Calculated properties

Within DFT (r2SCAN), Nb3Ta in P4/nmm, No. 129 is found to have an electrical resistivity at 300 K of 22 μΩ cm.
Within DFT (PBEsol), Pd2Cu in I4/mmm is found to have an electrical resistivity at 300 K of 6 μΩ cm.
Within DFT (PBEsol), AlNb2TiC2 in P63/mmc, No. 194 is found to have an electrical resistivity at 300 K of 21 μΩ cm.
Within DFT (PBEsol), Al5AgTi4 in P4/mmm, No. 123 is found to have an electrical resistivity at 300 K of 29 μΩ cm.
Within DFT (r2SCAN), Co3Ru3TiTa in P4mm, No. 99 is found to have an electrical resistivity at 300 K of 41 μΩ cm.
Ag2SrSi2 in I4/mmm, No. 139 (lattice fixed to that of SrAg2Zn2) was studied in DFT (PBEsol), where its electrical resistivity at 300 K equals 14 μΩ cm.
Within DFT (PBEsol), Ga2CuTi in P4/mmm, No. 123 is found to have an electrical resistivity at 300 K of 12 μΩ cm.
V in Im-3m, No. 229 was studied in DFT (PBEsol), where its electrical resistivity at 300 K equals 24 μΩ cm. Experimentally, V (Im-3m) has a resistivity of 19.9 μΩ cm (293 K).
Within DFT (r2SCAN), GaNi2La in R-3m, No. 166 is found to have an electrical resistivity at 300 K of 25 μΩ cm.
NbTaSi2C4 in P3m1, No. 156 was studied in DFT (PBEsol), where its electrical resistivity at 300 K equals 108 μΩ cm.
NiPdCaP2 in I-4m2, No. 119 was studied in DFT (PBEsol), where its electrical resistivity at 300 K equals 17 μΩ cm.
Within DFT (r2SCAN), Ga2Cu4Y in I4/mmm, No. 139 is found to have an electrical resistivity at 300 K of 17 μΩ cm.
Within DFT (r2SCAN), Ir4YSc in F-43m, No. 216 is found to have an electrical resistivity at 300 K of 87 μΩ cm.
Cu2LaMg2 in I4/mmm, No. 139 was studied in DFT (r2SCAN), where its electrical resistivity at 300 K equals 17 μΩ cm.
Within DFT (r2SCAN), Al6TaNb in C2/m, No. 12 (remark: doubtful) is found to have an electrical resistivity at 300 K of 24 μΩ cm.
Within DFT (PBEsol), Al5WTi2 in Pmm2, No. 25 is found to have an electrical resistivity at 300 K of 38 μΩ cm.
Within DFT (PBEsol), AuNiCa in Imma, No. 74 is found to have an electrical resistivity at 300 K of 16 μΩ cm.
Within DFT (r2SCAN), Nb2Ti2N3 in I4/mmm, No. 139 is found to have an electrical resistivity at 300 K of 34 μΩ cm.
Within DFT (r2SCAN), L12 Pt3In in Pm-3m is found to have an electrical resistivity at 300 K of 22 μΩ cm.
InHfSc2C in P4/mmm, No. 123 was studied in DFT (r2SCAN), where its electrical resistivity at 300 K equals 24 μΩ cm.
Within DFT (r2SCAN), Al4CuRu in R-3m, No. 166 is found to have an electrical resistivity at 300 K of 19 μΩ cm.
Within DFT (PBEsol), Mo6W in R-3m, No. 166 is found to have an electrical resistivity at 300 K of 6 μΩ cm.
Within DFT (PBEsol), CuRu2W in Cmcm, No. 63 is found to have an electrical resistivity at 300 K of 48 μΩ cm.
Within DFT (r2SCAN), ZrTaHfSi6 in P2, No. 3 is found to have an electrical resistivity at 300 K of 15 μΩ cm.
Within DFT (PBEsol), SnMgZr4 in I422, No. 97 (lattice fixed to that of Zr4AlSn) is found to have an electrical resistivity at 300 K of 85 μΩ cm.
RhNiCu6 in P4/mmm was studied in DFT (r2SCAN), where its electrical resistivity at 300 K equals 7 μΩ cm.
Within DFT (PBEsol), Zr4Cu in I4/mmm is found to have an electrical resistivity at 300 K of 48 μΩ cm.
Within DFT (r2SCAN), NbLiCu4 in F-43m is found to have an electrical resistivity at 300 K of 60 μΩ cm.
Within DFT (PBEsol), Co2LaB2 in I4/mmm, No. 139 (12 GPa) is found to have an electrical resistivity at 300 K of 16 μΩ cm. In the lab, Co2LaB2 (I4/mmm) at ambient pressure shows a resistivity of 70 μΩ cm (polycrystal, 300 K, DC four-probe).
Within DFT (r2SCAN), Ru3Ir in Pm-3m, No. 221 is found to have an electrical resistivity at 300 K of 8 μΩ cm.
Within DFT (PBEsol), Sc2SbP in P63/mmc, No. 194 is found to have an electrical resistivity at 300 K of 39 μΩ cm.
VWSiGe3 in Amm2, No. 38 was studied in DFT (PBEsol), where its electrical resistivity at 300 K equals 16 μΩ cm.